Crystal  Symmetry  Case  Theory  Remark  Result  experimental value
C2NbSi  P3m1, #156  P3m1 order with 38% unlike pairs  optB88-vdW  -  density of states N(E) averaged over approximately E_F ± 0.4 eV 0.404 states/eV per atom  -
Ge2Sn  I-4m2, #119  -  vdW-DF-cx  -  density of states N(E) averaged over approximately E_F ± 0.2 eV 0.068 states/eV per atom  -
ordered CoPtSi0.5Ge0.5  P-6m2, #187  -  DFT-PBEsol  -  net magnetization 0.25 μB/atom  -
rock-salt PbS  -  +0.5% biaxial strain in the (001) plane  DFT-PBE  -  wavenumber of the lowest-lying optical phonon at the Brillouin zone centre (negative if imaginary) 33.34 cm-1  -
SSeW  P-6m2, #187  -  DFT-r2SCAN  doubtful: it includes the strain energy of another functional's geometry  formation enthalpy -0.75 eV/atom  -
ordered In0.5Ga1.5O3  Cm, #8  -2% uniaxial strain along [100]  DFT-PBEsol  -  computed E_g 1.59 eV  In0.5Ga1.5O3 (alloy): band gap 4.55 eV (film)
FeSe  P63/mmc, #194  +0.75% uniaxial strain along [1-100]  DFT-PBEsol  -  mean atomic volume 14.8 Å3/atom  unstrained FeSe (P63/mmc): volume 17.06 Å³/atom (diffraction)
Al3P2As  P3m1  -  PET-OMAD-S (machine-learned potential)  -  wavenumber of the lowest-lying optical phonon at the Brillouin zone centre (negative if imaginary) 70.94 cm-1  -
Ag3Sb  P-6m2, #187  -2% biaxial strain in the (0001) plane  vdW-DF2  doubtful  density of states N(E) averaged over approximately E_F ± 0.2 eV 0.366 states/eV per atom; average v_F 9.520 10⁵ m/s  -
GeO6Si2  C222, #21  -  DFT-PBEsol  -  CBM effective mass 0.54 m_e  -
AsB  -  freestanding sheet  PBEsol0  -  computed E_g^dir 1.766 eV  -
ordered Sc0.6In0.4N  R-3m, #166  -2.4% biaxial strain in the (0001) plane  DFT-PBEsol  -  lattice constant a 3.156 Å; lattice parameter c 39.43 Å; volumetric mass density 6.364 g/cm^3; average distance from each atom to its closest neighbor 2.228 Å; shortest N nearest-neighbour distance 2.209 Å; longest N bond length in the first coordination shell 2.289 Å  -
BaSrHf2O6  P4/mmm  +1.5% biaxial strain in the (001) plane  DFT-r2SCAN  -  lattice constant a 4.196 Å; lattice parameter c 8.212 Å; volumetric mass density 7.784 g/cm^3; average distance from each atom to its closest neighbor 2.242 Å; shortest O nearest-neighbour distance 2.027 Å; longest O bond length in the first coordination shell 2.098 Å  -
Cu2FP  P-4m2, #115  -  SevenNet-0 (machine-learned potential)  -  C44 9.76 GPa; polycrystalline Poisson's ratio ν (Hill average) 0.417; longitudinal acoustic velocity (polycrystalline average) 4.612 km s⁻¹; transverse acoustic velocity v_T in polycrystalline form 1.742 km s⁻¹; Debye temperature derived from elastic moduli 248.2 K  -
ordered Ga0.5Al0.5Te  -  freestanding sheet, -0.8% biaxial strain in its plane  DFT-PBE  -  computed E_g^dir 2.338 eV  -
AlGaInP3  Imm2, #44  -  GW (G₀W₀@PBE)  -  computed E_g 2.15 eV  -
Bi2AlGaO6  R-3  at 15 GPa  HSE06@PBE  -  computed E_g 3.68 eV  -
Al2BiLaO6  P42/mcm, #132  +1.5% uniaxial strain along [100]  DFT-PBEsol  -  energy relative to the unstrained structure 2.092 meV atom⁻¹; uniaxial stress (+ tensile, − compressive) 4.381 GPa  -
shandite (Ni3Pb2S2)  -  -1.5% biaxial strain in the (0001) plane  DFT-r2SCAN  -  perpendicular strain ε_⊥ along the (0001) normal 1.483 %  -
Mo2Se8TaW  Pmm2, #25  -  GFN1-xTB (tight binding)  -  density of states N(E) averaged over approximately E_F ± 0.4 eV 0.302 states/eV per atom; G_VRH 28.43 GPa; isotropic Young's modulus in the Voigt–Reuss–Hill (VRH) scheme 71.95 GPa  -
N2RuZr  R-3m, #166  +3% uniaxial strain along [11-20], other dimensions held  DFT-r2SCAN  -  computed E_g^dir 1.016 eV  -
O4ScTa  P-4m2, #115  at 5 GPa  DFT (LDA)  -  computed E_g^dir 2.990 eV  -
Al2Mo  P-3m1, #164  -  DFT-PBEsol  -  density of states N(E) averaged over approximately E_F ± 0.2 eV 0.567 states/eV per atom; average v_F 4.276 10⁵ m/s  -
HfNbO8Ta2  Imm2, #44  +1.6% biaxial strain in the (100) plane  DFT-r2SCAN  -  lattice constant a 6.742 Å; cell length b 7.050 Å; lattice parameter c 6.186 Å; volumetric mass density 8.599 g/cm^3; average distance from each atom to its closest neighbor 2.028 Å; shortest Nb nearest-neighbour distance 2.018 Å  -